α-TbB3O6: theory against experiment

### Volume
| source | value | notes |
|---|---|---|
| r2SCAN | 9.59 Å³/atom | calculated |
| r2SCAN+rVV10 | 9.5 Å³/atom | calculated |
| lab | 9.72 Å³/atom | 293 K, diffraction |